- SrBi2SnO6 (R3), -2.4% biaxial strain in the (10-10) plane, other dimensions held: GGA-PBEsol energy relative to the unstrained cell 12.39 meV/atom, mean in-plane stress, positive in tension -5.259 GPa
- CuHf<sub>3</sub>PtZr<sub>3</sub> (R3, no. 146): PET-OMat-S (machine-learned potential) bulk modulus 114 GPa
- GaMnOs<sub>6</sub> (P-6m2, no. 187): r²SCAN+rVV10 formation energy 0.23 eV/atom
- indium nitride (InN) (P4<sub>2</sub>/mnm, no. 136): r²SCAN+rVV10 volume 16.2 Å³/atom; vs expt.: InN (P63mc): volume 15.39 Å³/atom (diffraction)
- Ru<sub>3</sub>Ta<sub>8</sub>Zn (P4/mmm, no. 123): HSE elastic constant C33 328.2 GPa, elastic constant C44 120.7 GPa, Poisson's ratio (Hill average) 0.349
- Ge<sub>3</sub>InIr<sub>4</sub>Y<sub>2</sub> (P-4m2, no. 115): HSE formation energy -0.82 eV/atom
- GaLiS<sub>4</sub>Zn<sub>2</sub> (I-42m, no. 121): HSE lattice constant a 5.478 Å, lattice constant c 10.61 Å, density 3.500 g/cm³, mean distance to the nearest neighbour 2.316 Å, shortest distance from S to its first shell of neighbours 2.283 Å, longest distance from S to its first shell of neighbours 2.403 Å
- MgHf2Pt4Zn (R-3m), +2.4% uniaxial strain along [0001]: OFR2 density of states within about 0.2 eV of the Fermi level 0.491 states/eV per atom
- NbV2As (Cmcm): PET-MAD-S 1.6 (machine-learned potential) (remark: without LO-TO splitting) highest zone-center phonon frequency 350 cm-1
- Ba<sub>2</sub>LaO<sub>6</sub>Ta (R-3, no. 148): rSCAN hole mass (harmonic mean over directions) 1.833 m_e
- Cr3IrN (Pm-3m): HSE12s (remark: doubtful: the run may have ended in a false, metastable or unconverged electronic or spin state) largest spin moment on one atom 0.711 μB
- ScMnFe2C (P4/mmm): r²SCAN net magnetic moment 1.46 μB/atom